rhombohedral ordered Ge$_{0.5}$Si$_{0.5}$C in R3m, rhombohedral; r2SCAN; calculated max. energy gap near E$_{F}$ 1.751 eV; calculated HOMO-LUMO energy gap ΔE$_{HL}$ 1.751 eV
Ga2SeS, sheet; revTPSS; calculated max. energy gap near E$_{F}$ 2.445 eV; calculated HOMO-LUMO energy gap ΔE$_{HL}$ 2.445 eV
proustite (Ag$_{3}$AsS$_{3}$); HSE06@PBE; calculated max. energy gap near E$_{F}$ 1.663 eV; calculated HOMO-LUMO energy gap ΔE$_{HL}$ 1.663 eV [lab value: band gap 1.85 eV (proustite, powder, diffuse reflectance spectroscopy)]
cubic PbSiO$_{3}$ in Pm-3m, cubic; PBE; calculated max. energy gap near E$_{F}$ 1.335 eV; calculated HOMO-LUMO energy gap ΔE$_{HL}$ 1.335 eV